Simulation summary

## half-Heusler NbRhSn, +1.5% [111] uniaxial strain
PET-MAD-S 1.6 (machine-learned potential) results
cell volume per atom: 19.6 A^3/atom
expt.: unstrained NbRhSn (F-43m): volume = 19.21 Å³/atom (diffraction)

## Ga$_{2}$AlN$_{3}$ (No. 119), (110) plane strained biaxially by -2.25%
PBEsol+D3(BJ) results
cell volume per atom: 10.8 A^3/atom

## PtAgCuAl (No. 131)
optPBE-vdW results
cell volume per atom: 15.0 A^3/atom

## Ba$_{2}$PbSnSe$_{3}$S (No. 6)
optB88-vdW results
cell volume per atom: 33.0 A^3/atom